Calculated properties

With Boltzmann equation in r2SCAN+rVV10, with In's mass set to 69.7, we obtain for trigonal magnesium indium sulfide (Mg2In2S5) [P-3m1, no. 164] (temperature: 300, mass of: In, mass: 69.7) a Tr(κph)/3 at T = 300 K from the phonon Boltzmann equation at the r2SCAN level, with one atomic species assigned a different mass of 6.16 W/m·K, a phonon thermal conductivity κph in the highest-κ direction at 300 K, from the Boltzmann equation with r2SCAN and a modified mass for one element of 8.52 W/m·K, a smallest principal component of the lattice thermal conductivity tensor at 300 K from the Boltzmann transport equation with r²SCAN and a modified mass for one element of 1.45 W/m·K, a lattice thermal conductivity anisotropy κ_max/κ_min at 300 K with one element's mass changed (BTE, r2SCAN) of 5.87, a κ_lat (avg., isotopically pure, 300 K, r2SCAN-BTE, mass of one element modified) of 6.21 W/m·K and a r²SCAN BTE mode-averaged phonon linewidth normalized by frequency at 300 K with mass substitution on one element of 2.42 %. With r2SCAN+U+rVV10, we obtain for TiSiO3 [C2/m] (remark: the magnetic order is undecided) a maximum local magnetic moment of 0.69 μB and a magnetic polarization J of 0.00 T. With r2SCAN, we obtain for the (112) face of tetragonal technetium cobalt silicide (TcCoSi4) [I4/mcm, no. 140] (spin-unpolarized) (remark: perhaps lowered by a distortion) a surface formation energy of 1.31 J m⁻². With r2SCAN, we obtain for tetragonal potassium copper sulfide (KCu4S3) [P4/mmm, no. 123] a calculated band gap of 0.00 eV. As measured, KCu4S3 (P4/mmm) has a band gap of 0 eV (metallic, no gap). Calculations on rock-salt TiN [Fm-3m] (compare: elements) with RPBE yield a volume V from the Hammer–Hansen–Nørskov functional (RPBE) of 9.76 Å³ per atom and a ΔEf (RPBE) of -1.522 eV atom⁻¹. In experiments on it, the volume is 9.49 Å³/atom (diffraction) and the formation enthalpy is -337.9 kJ/mol (fcc metal lattice, 298 K). Calculations on cubic SrPb3 intermetallic [Pm-3m, no. 221] with r2SCAN yield a bulk modulus B0 of 40 GPa. With r2SCAN, we obtain for the (211) face of cubic LiMg3Pb2 intermetallic [Pn-3m, no. 224] a surface formation energy of 0.54 J m⁻². With r2SCAN+rVV10, we obtain for the (010) face of monoclinic lanthanum niobium oxide (LaNb7O12) [P2_1/c, no. 14] a surface formation energy of 1.60 J m⁻². Calculations on rutile manganese dioxide with r2SCAN+U yield a V/N of 9.2 Å³ per atom. As measured, it has a volume of 9.24 Å³/atom (diffraction). With r2SCAN, we obtain for rhombohedral Pd3Ag4 intermetallic [R-3m, no. 166] a V/N of 16.1 Å³ per atom. With G0W0 with the Bethe-Salpeter equation (from r2SCAN), we obtain for orthorhombic Ca2SnO4 (calcium orthostannate) [Pbam, no. 55] a calculated optical energy gap from BSE on top of G0W0 of 4.83 eV, a lowest direct exciton energy (G0W0+BSE) of 4.86 eV and a calculated Eb of the optical-gap exciton of 0.35 eV. As measured, it has a band gap of 5.05 eV. With r2SCAN, we obtain for orthorhombic holmium tungsten carbide (HoWC2) [Pnma, no. 62] a minimum plasma frequency over all directions of 2.54 eV, a free-carrier plasma frequency along the direction where it is highest of 3.86 eV, a ħω_p,a of 2.54 eV, an intraband plasma frequency for b-axis polarisation of 3.86 eV, a plasma frequency along the c axis of 3.35 eV and a r.m.s. velocity on the Fermi surface of 4.44 10⁵ m/s. With r2SCAN, we obtain for the (102) face of tetragonal calcium cobalt arsenide (CaCo2As2) [I4/mmm, no. 139] a surface formation energy of 0.94 J m⁻². With r2SCAN+rVV10, we obtain for the (100) face of tetragonal potassium barium oxide (KBa4O5) [I4/m, no. 87] a surface formation energy of 0.54 J m⁻². Calculations on Cu2InBS4 [I-42m] with time-dependent r2SCAN yield a main EELS peak energy (TDDFT) of 20.0 eV. Calculations on monoclinic barium orthotitanate with HSE06 yield a total magnetic moment per atom of 0.00 μ_B/atom. Calculations on monoclinic calcium zinc oxide (Ca4ZnO5) [C2/m, no. 12] (carriers: both) with HSE06 with spin-orbit coupling where it matters, averaged at 300 K, over all directions yield an average hole effective mass (HSE06) of 2.83 m_0. Calculations on cubic copper manganese tantalum selenide (Cu6MnTaSe8) [F-43m, no. 216] with HSE06 yield an enthalpy of formation of -0.48 eV atom⁻¹. Calculations on Sr7Sn(BO3)6 [R-3] with r2SCAN yield a V/N of 13.0 Å³ per atom. With r2SCANh, we obtain for monoclinic BaTi5O11 (barium pentatitanate) [P2_1/c, no. 14] (remark: without LO-TO splitting) a highest Γ-point phonon frequency of 859 1/cm. With r2SCAN, we obtain for thenardite-type silver(I) sulfate a bulk modulus B0 of 68 GPa. Calculations on wurtzite-derived Mg2SbN3 [Cmc2_1, no. 36] with phonons at Γ and the response to a field (r2SCAN+rVV10) yield a static dielectric constant used in AMSET of 8.8 and an effective polar phonon energy of 84 meV. With HSEsol, we obtain for monoclinic mercury cadmium zinc selenide (Hg2Cd2ZnSe5) [C2, no. 5] an enthalpy of formation of -0.59 eV atom⁻¹. With r2SCAN, we obtain for tetragonal copper magnesium tin telluride (Cu2MgSnTe4) [I-42m, no. 121] a bulk modulus B0 of 47 GPa. With r2SCAN+rVV10, we obtain for TiSCl [Pmmn] an intraband plasma frequency for b-axis polarisation of 1.14 eV, a plasma frequency along the c axis of 0.25 eV and a free-carrier plasma frequency along the direction where it is highest of 2.76 eV. Calculations on rhombohedral ordered Mg0.5Hg0.5Te [R3m, no. 160] with HSE06 yield a calculated smallest valence-to-conduction band separation at the same k-point of 1.03 eV and a bandgap calculated with spin–orbit coupling (SOC) of 0.73 eV. With an optimally tuned hybrid (PBE-based, with a spin-orbit correction), we obtain for calcite lutetium borate [R-3c, no. 167] a min. direct gap minus Eg (optimally tuned hybrid DFT) of 0.34 eV. With r2SCAN, we obtain for wurtzite zinc(II) sulfide a mass per unit volume of 4.13 g/cm³, a signed distance to the hull of all other phases (positive above) of -597 meV per atom and an E_coh per atom of 3.19 eV atom⁻¹. In experiments on it, the density is 4.09 g/cm³ (wurtzite 2H, X-ray density). In experiments on ZnS (phase not stated), the cohesive energy is 3.19 eV per atom (four-coordinate structure). Calculations on orthorhombic TlVO3 (thallium metavanadate) [Pbcm, no. 57] with HSE06 yield a V/N of 17.6 Å³ per atom. Calculations on the (102) face of tetragonal magnesium mercury cadmium selenide (MgHgCd2Se4) [I-42m, no. 121] with r2SCAN yield an ionization energy of 6.00 eV. With PBEsol with the coupling to phonons, we obtain for orthorhombic Mg2TiIn4 intermetallic [Cmmm, no. 65] a linear specific heat coefficient of 18.11 mJ/(mol K²). Calculations on SrIrP [P213] with the Boltzmann equation for a metal (r2SCAN, scaled by Ziman's formula, with PBEsol's spin-orbit correction) yield a Ziman resistivity ρe-ph at T = 77 K (r²SCAN plus SOC correction, if any) of 6.95 μΩ-cm.